{"formula": "tetragonal La2ScTiO6", "sg": "#123", "case": "at a pressure of 3 GPa", "xc": "PBE", "calculated band gap E_g [eV]": 0.00}
{"formula": "rhombohedral Cu3TaTe3Se", "sg": "#160", "case": "biaxial ε_∥ = +2.4%, (10-10) plane", "xc": "PBE+SOC", "calculated band gap E_g [eV]": 0.91}
{"formula": "CdSn2O5", "sg": "Cmcm", "xc": "PBE", "calculated band gap E_g [eV]": 0.35}
{"formula": "orthorhombic Al3PAs2", "sg": "#44", "case": "+1% axial strain in the [010] direction", "xc": "PBE0@PBE", "calculated band gap E_g [eV]": 2.74}
{"formula": "ZrRuC", "sg": "P-62m", "case": "-2.4% biaxial strain in the (11-20) plane", "xc": "PBE", "calculated band gap E_g [eV]": 0.00}
{"formula": "Y3TlZnP4", "sg": "P-43m", "case": "+0.8% biaxial strain in the (001) plane", "xc": "HSE06@PBE", "calculated band gap E_g [eV]": 1.48}
{"formula": "orthorhombic ordered W0.75Mo0.25S2", "sg": "#25", "case": "biaxial ε_∥ = +0.8%, (010) plane", "observed": "W0.75Mo0.25S2 (alloy, P63/mmc): optical gap 1.9 eV (1 layer, reflectance contrast at room temperature)", "xc": "HSE06@PBE", "calculated band gap E_g [eV]": 1.30}
{"formula": "monoclinic ZrCl4", "sg": "#13", "case": "-2% axial strain in the [100] direction", "xc": "HSE06@PBE", "calculated band gap E_g [eV]": 5.20}
{"formula": "CuPt-ordered In0.5Ga0.5Sb", "case": "-1% axial strain in the [11-20] direction", "observed": "unstrained In0.5Ga0.5Sb (alloy, F-43m): band gap 0.43 eV", "xc": "r2SCAN", "calculated band gap E_g [eV]": 0.00}
{"formula": "trigonal V2Si3C3Sn2", "sg": "#156", "xc": "WC", "calculated band gap E_g [eV]": 0.00}
{"formula": "Li2Cu2WS4", "sg": "I-42m", "xc": "LDA", "calculated band gap E_g [eV]": 0.00}
{"formula": "YInGa2Al2N6", "sg": "Cm", "xc": "PBEsol", "calculated band gap E_g [eV]": 1.56}
{"formula": "trigonal ordered Ge0.375Si0.625", "sg": "#156", "xc": "PBE0", "remark": "doubtful: the step to a band edge, which was taken from another method's bands, may not hold here", "calculated band gap E_g [eV]": 1.43}
{"formula": "cubic CaHF", "sg": "#216", "xc": "GW (G0W0@PBE)", "calculated band gap E_g [eV]": 8.03}
{"formula": "FeB-type TiSi", "sg": "#62", "case": "-2.4% axial strain in the [100] direction", "observed": "unstrained TiSi (Pnma): band gap 0 eV (metallic, no gap)", "xc": "WC", "calculated band gap E_g [eV]": 0.00}
{"formula": "Cd4Se3S", "sg": "P-43m", "xc": "PBEsol0", "calculated band gap E_g [eV]": 2.13}
{"formula": "hexagonal LuYO3", "sg": "#194", "xc": "HSE06@PBE", "calculated band gap E_g [eV]": 4.81}
{"formula": "trigonal Li5AgCl6", "sg": "#164", "case": "-4.5% axial strain in the [1-100] direction", "xc": "PBEsol", "calculated band gap E_g [eV]": 3.24}
{"formula": "orthorhombic SnPbGe2", "sg": "#25", "case": "+1.6% axial strain in the [001] direction", "xc": "PBE", "calculated band gap E_g [eV]": 0.00}
{"formula": "LiF", "sg": "Fm-3m", "observed": "band gap 13.6 eV (direct, at zone centre)", "xc": "GW (G0W0@PBE)", "calculated band gap E_g [eV]": 14.29}
{"formula": "trigonal ordered Zr5Al0.5Ga0.5Pb3", "sg": "#162", "xc": "LAK", "calculated band gap E_g [eV]": 0.00}
{"formula": "Al3B5N8", "sg": "Pm", "xc": "HSE06+D3(BJ)", "calculated band gap E_g [eV]": 2.67}
{"formula": "wurtzite GaSb", "sg": "P63mc", "case": "-0.5% biaxial strain in the (0001) plane", "observed": "GaSb (P63mc): band gap 0.84 eV (nanostructure, monochromated valence EELS onset)", "xc": "PBEsol", "remark": "doubtful: the gap is so narrow that the bands may be crossed or inverted", "calculated band gap E_g [eV]": 0.05}
{"formula": "trigonal ordered GaSe0.25S0.75", "sg": "#156", "case": "biaxial ε_∥ = -0.8%, (0001) plane", "xc": "PBE+D3(BJ)", "calculated band gap E_g [eV]": 1.50}